Calculated properties

We ran BEEF-vdW on rhombohedral SrZrN2 in R-3m (remark: without LO-TO splitting) and found that its top optical phonon is 573 cm-1. When RhPdAs in P4/nmm is calculated with SevenNet-l3i5 (machine-learned potential) (remark: without LO-TO splitting), the top optical phonon is 257 cm-1. When MnFe4Pt3Pd4 in Pmmm is calculated with PBEsol (remark: not the ground state; doubtful: it relaxed to a cell whose proportions differ from the given one's by over 8%; without LO-TO splitting), the top optical phonon is 256 cm-1. We ran MACE-MPA-0 (machine-learned potential) on cubic MoAlF6 in Fm-3m (remark: without LO-TO splitting) and found that its top optical phonon is 644 cm-1. When trigonal FeMnCo2Pd8 in P-31m is calculated with MACE-MPA-0 (machine-learned potential) (remark: without LO-TO splitting), the top optical phonon is 240 cm-1. We ran PET-MAD-S 1.6+D3(BJ) (machine-learned potential) on trigonal MgHgCdS3 in P3m1 (remark: without LO-TO splitting) and found that its top optical phonon is 388 cm-1. We ran PBEsol on hexagonal HfNi7 in P-6m2 (remark: without LO-TO splitting) and found that its top optical phonon is 280 cm-1. We ran SevenNet-0 (machine-learned potential) on rhombohedral Mg2Hg3Zn2S7 in R3m (remark: without LO-TO splitting) and found that its top optical phonon is 331 cm-1. We ran MACE-MPA-0 (machine-learned potential) on CrTi3C2N2 in P-6m2 (remark: without LO-TO splitting) and found that its top optical phonon is 605 cm-1. When orthorhombic Au3PSe4 in Pmn21 is calculated with PBEsol (remark: without LO-TO splitting), the top optical phonon is 355 cm-1. When tetragonal Zr2FeGaC in P4/mmm is calculated with PET-OMat-S (machine-learned potential) (remark: not the ground state; without LO-TO splitting), the top optical phonon is 685 cm-1. We ran Stillinger-Weber (force field) on tetragonal ordered Cd0.2Hg0.8Te in I-4 (remark: without LO-TO splitting) and found that its top optical phonon is 186 cm-1. When Cd0.2Hg0.8Te (alloy, F-43m) is measured, the highest zone-centre phonon is 152 cm⁻¹ (film, 300 K, far-infrared reflectivity). We ran PET-OMat-S (machine-learned potential) on cubic Ag7In in Fm-3m (remark: without LO-TO splitting) and found that its top optical phonon is 153 cm-1. When IrPd3 in Pm-3m is calculated with SOGGA (remark: without LO-TO splitting), the top optical phonon is 237 cm-1. When rhombohedral PbTiH4 in R-3m is calculated with vdW-DF-cx (remark: without LO-TO splitting), the top optical phonon is 1476 cm-1. We ran HSE06 on tetragonal Sc2Ag2Cu2MgIn in P-4m2 (remark: without LO-TO splitting) and found that its top optical phonon is 257 cm-1. When orthorhombic Ba2SrSn3O9 in Cmmm is calculated with SevenNet-l3i5 (machine-learned potential) (remark: without LO-TO splitting), the top optical phonon is 691 cm-1. When AgNiCuAl in Pmmm is calculated with EAM (force field) (remark: doubtful: it relaxed to a cell whose proportions differ from the given one's by over 8%; without LO-TO splitting), the top optical phonon is 280 cm-1. When trigonal Ba2NiPtS6 in P3m1 is calculated with PET-OMAD-S (machine-learned potential) (remark: without LO-TO splitting), the top optical phonon is 344 cm-1. When trigonal ordered Si1.5Sn0.5C in P3m1 is calculated with HSE06 (remark: without LO-TO splitting), the top optical phonon is 823 cm-1. When tetragonal In4BP5 in I-4m2 is calculated with GFN1-xTB (tight binding) (remark: without LO-TO splitting), the top optical phonon is 563 cm-1. We ran PBEsol on PdPt2Al in P4/mmm (remark: without LO-TO splitting) and found that its top optical phonon is 238 cm-1. We ran SevenNet-0 (machine-learned potential) on cubic Ag7Cu in Fm-3m (remark: without LO-TO splitting) and found that its top optical phonon is 173 cm-1. We ran PET-MAD-S 1.6+D3(BJ) (machine-learned potential) on ScAg2BiS4 in P2/m (remark: without LO-TO splitting) and found that its top optical phonon is 288 cm-1. When trigonal TiW3C2N2 in P3m1 is calculated with PET-OMat-S (machine-learned potential) (remark: without LO-TO splitting), the top optical phonon is 707 cm-1. We ran SevenNet-0 (machine-learned potential) on trigonal CrVTiN3 in P3m1 (remark: not the ground state; without LO-TO splitting) and found that its top optical phonon is 659 cm-1. When MnAlSbS in R3m is calculated with PET-OMat-S (machine-learned potential) (remark: not the ground state; without LO-TO splitting), the top optical phonon is 374 cm-1. When tetragonal HfTiPd2Ge4 in P4mm is calculated with MACE-MPA-0 (machine-learned potential) (remark: without LO-TO splitting), the top optical phonon is 223 cm-1. We ran PET-OMat-S+D3(BJ) (machine-learned potential) on orthorhombic LaSeCl in Pmmn (remark: without LO-TO splitting) and found that its top optical phonon is 199 cm-1. When Y3Co2In4 in P-6 is calculated with PET-OMat-S (machine-learned potential) (remark: without LO-TO splitting), the top optical phonon is 175 cm-1. We ran PET-MAD-S 1.6 (machine-learned potential) on orthorhombic BaCaCdAs2 in Cmc21 (remark: without LO-TO splitting) and found that its top optical phonon is 237 cm-1. We ran PET-OMAD-S (machine-learned potential) on tetragonal Ta4GaB in P4/mcc (remark: without LO-TO splitting) and found that its top optical phonon is 573 cm-1.